{"compound": "ordered Cs0.25K0.25Rb0.5MgBi", "space_group": "I4mm", "method": "DFT (PBEsol)", "lowest zone-center optical phonon frequency (negative if imaginary) [1/cm]": 48.76}
{"compound": "AgAl", "space_group": "Pmmn", "experimental value": "AgAl (R-3m): volume = 17.18 Å³/atom (diffraction)", "method": "DFT (PBEsol)", "atomic volume [Å^3/atom]": 16}
{"compound": "FeSi-type RuGe", "method": "DFT (PBEsol)", "atomic volume [Å^3/atom]": 14}
{"compound": "TiHf2Ba3O9", "space_group": "P-3m1", "method": "SevenNet-0 (machine-learned potential)", "lowest zone-center optical phonon frequency (negative if imaginary) [1/cm]": 79.63}
{"compound": "ZrCuAg", "space_group": "I4mm", "method": "DFT (PBEsol)", "heat of formation [eV/atom]": -0.1}
{"compound": "CaSr2B2O6", "space_group": "C2/m", "method": "DFT (r2SCAN)", "⟨ε_∞⟩": 3.036, "long-wavelength refractive index n_∞ averaged over polarisation directions": 1.742}
{"compound": "ordered Sn1.5Si1.5C", "space_group": "P3m1", "method": "DFT (PBEsol)", "atomic volume [Å^3/atom]": 18}
{"compound": "TaAsO5", "space_group": "P4/nmm", "method": "DFT (r2SCAN)", "atomic volume [Å^3/atom]": 13}
{"compound": "LiAgZnBr4", "space_group": "I-4", "method": "TM", "electron band mass [mₑ]": 0.33}
{"compound": "CuSrGe", "space_group": "P-6m2", "method": "DFT (PBEsol)", "resistivity ρ at 300 K [μΩ cm]": 24}
{"compound": "Rb2KTeH", "space_group": "P4/mmm", "system": "+1% uniaxial strain along [100]", "method": "SevenNet-l3i5 (machine-learned potential)", "strain energy [meV per atom]": 0.262, "tension-positive uniaxial stress [GPa]": 0.239}
{"compound": "ZnScTlSSe3", "space_group": "P1", "method": "DFT-LDA", "heat of formation [eV/atom]": -0.8}
{"compound": "WTi2Ge2Si4", "space_group": "C222", "method": "DFT (r2SCAN)", "D_calc [g/cc]": 6.939, "⟨d_NN⟩ [Å]": 2.544, "a-axis lattice constant [Å]": 4.758, "lattice parameter b [Å]": 8.261, "unit cell dimension c [Å]": 6.541, "average distance from the Ti site to its 14 nearest neighbors [Å]": 2.837}
{"compound": "ZnC4H4O4", "space_group": "C2", "method": "DFT (PBEsol)", "calculated band-gap energy [eV]": 5.0}
{"compound": "CoSc2", "space_group": "I4/mcm", "method": "HSE03", "density of states within about 0.2 eV of the Fermi energy [states/eV per atom]": 0.927}
{"compound": "Ca2Au2AsP", "space_group": "Cm", "method": "AM05", "atomic volume [Å^3/atom]": 21}